DFT results

Compound  Space group  System  Theory  Remark  Result  measured
fluorite-type nickel disilicide  -  uniaxially strained by +1% along [110]  HSE06 hybrid DFT  -  cell volume per atom 13.0 A^3/atom  unstrained NiSi2 (Fm-3m): volume = 13.17 Å³/atom (diffraction)
Y$_2$ZrScP$_2$  Immm  +0.8% (001) biaxial strain  r2SCAN meta-GGA  without LO-TO splitting  highest-frequency Γ mode without LO–TO splitting 262 cm^-1  -
SrFeCoP$_2$  I-4m2  -  r2SCAN meta-GGA  -  electronic DOS in a window of about ±0.2 eV centered on the Fermi energy 0.366 states/eV per atom; Voigt–Reuss–Hill shear modulus 65.13 GPa; Hill-averaged Young's modulus 161.4 GPa; c$_{11}$ 244.8 GPa; c$_{12}$ 64.84 GPa; c$_{13}$ 58.98 GPa  -
gamma′-gallium selenide  -  -3% (0001) biaxial strain  HSE06+D3  -  calculated bandgap 2.35 eV  unstrained GaSe (phase not stated): band gap = 2.13 eV
Na$_4$H$_3$F  I4/mmm  -  HSE06 hybrid DFT  -  calculated bandgap 5.08 eV  -
In3P2As  C222  -  r2SCAN meta-GGA  -  heat of formation -0.38 eV atom⁻¹  -
HfAu$_3$  I4/mmm  -  r2SCAN meta-GGA  -  electronic DOS in a window of about ±0.2 eV centered on the Fermi energy 0.442 states/eV per atom; average Fermi velocity 6.643 10⁵ m/s; isotropically averaged Drude plasma energy 5.614 eV; intraband plasma frequency ω$_p$ (E ∥ ab) 6.006 eV; c-axis unscreened plasma energy 4.733 eV; mean ρ$_0$ × λ over crystal directions 11.59 10⁻¹⁶ Ω m²  -
Pb$_2$AlTaO$_6$  R-3  -  r2SCAN meta-GGA  -  effective mass of electrons 0.28 m0  -
Zr$_3$TaSi$_4$  Pm  -  AM05  -  calculated bandgap 0.00 eV  -
CaLiIn$_5$  P4/mmm  -  MS1  -  electronic DOS in a window of about ±0.2 eV centered on the Fermi energy 0.459 states/eV per atom  -
Li2TlGaTe4  I-4  -  evGW0@r²SCAN  -  calculated bandgap 2.03 eV  -
SrAg$_3$Ga  I4mm  -  PET-OMat-S (machine-learned potential)  -  cell volume per atom 23.4 A^3/atom  -
NbPtMo$_2$Se$_8$  Pmm2  -  HSE06+D3(BJ)  -  heat of formation -0.53 eV atom⁻¹  -
Ta$_3$In  P4/mmm  ε$_{biax}$ = +2.4% in the (100) plane, all other strains zero  r2SCAN meta-GGA  -  mean nearest-neighbour distance 2.905 Å; distance from tantalum to the closest atom in its first coordination shell 2.860 Å; maximum first-shell Ta–neighbour separation r$_{max}$ 3.513 Å  -
Pd$_4$Zn$_2$AgSn  P4/mmm  -  DFT (PBEsol)  -  electronic DOS in a window of about ±0.2 eV centered on the Fermi energy 0.385 states/eV per atom; c$_{11}$ 247.6 GPa; c$_{12}$ 79.60 GPa; c$_{13}$ 139.6 GPa; c$_{33}$ 198.6 GPa; c$_{44}$ 52.40 GPa  -
MoVC$_2$  P6$_3$/mmc  -  HSE06 hybrid DFT  -  calculated bandgap 0.00 eV  -